Simulation summary

NaNbS2 (space group P63/mmc) (on the lattice of NaNbSe2) was studied in HSE06@PBE, where its calculated minimum direct energy gap equals 1.407 eV.
CdSnTeO6 (space group P312) (lattice parameters set to CdGeTeO6 values) was studied in DFT-r2SCAN (remark: without LO-TO splitting), where its highest-frequency Γ mode without LO–TO splitting equals 739 cm⁻¹.
HfCrPt4 (space group Pmmm) was studied in DFT-r2SCAN (remark: not the ground state), where its net spin moment equals 0.47 Bohr magnetons per atom.
Experimentally, Nb2O5 (amorphous) has a static permittivity of 40. R-Nb2O5 (space group C2/m) was studied in DFT-PBEsol, where its static dielectric constant equals 24.7.
FrMnBr3 (space group P63/mmc) was studied in DFT-r2SCAN (remark: not the ground state; doubtful), where its directionally averaged hole effective mass (harmonic mean) equals 1.287 mₑ.
Within PET-MAD-S 1.6 (machine-learned potential), MgPbBeSnTe4 (space group P2/m) is found to have a bulk modulus K of 47 GPa.
Within MACE-MPA-0 (machine-learned potential), Fe3PtPd2 (space group Cmmm) is found to have a V/N of 14.1 Å^3/atom.
chalcopyrite BeSiN2 (space group I-42d) (+0.75% biaxial strain in the (100) plane) was studied in HSE06+BSE, where its BSE refractive index at 589 nm equals 2.180.
Within DFT-PBEsol, FrScO2 (space group P6_3/mmc) is found to have a C13 of 35.22 GPa, a C33 of 191.8 GPa, a C44 of 26.64 GPa, a ν_VRH of 0.285, a polycrystalline P-wave velocity of 4.731 km/s and a polycrystalline transverse sound velocity of 2.594 km/s.
In the lab, MgTe (F-43m) shows a band gap of 3.5 eV (quoted in the Experimental column of Table 1). Within r2SCANh, MgTe (space group P3m1) is found to have a calculated minimum direct energy gap of 3.582 eV.
Within DFT-r2SCAN, Ti4AsSbBi2 (space group P2/m) (remark: without LO-TO splitting) is found to have a highest-frequency Γ mode without LO–TO splitting of 302 cm⁻¹.
In experiments on BaTiO3 (perovskite, P4mm) at ambient pressure, the band gap is 3.3 eV (approximate). Within DFT-HSE06, rhombohedral barium titanate (under 5 GPa) is found to have a calculated electronic band gap of 3.52 eV.
Y3LuCo4 (space group Cm) (under 5 GPa) was studied in r2SCAN+SOC, where its density of states within about 0.2 eV of the Fermi energy equals 0.837 states/eV per atom.
Within DD-r2SCANH, Cs2PbZnF6 (space group Fm-3m) is found to have a calculated electronic band gap of 7.83 eV.
Within optB88-vdW, Cs2KRbCa4Sb4 (space group I4mm) is found to have an E_form of -0.92 eV atom⁻¹.
Within DFT-PBEsol, Hf2MoTiN2 (space group Amm2) is found to have an E_form of -1.17 eV atom⁻¹.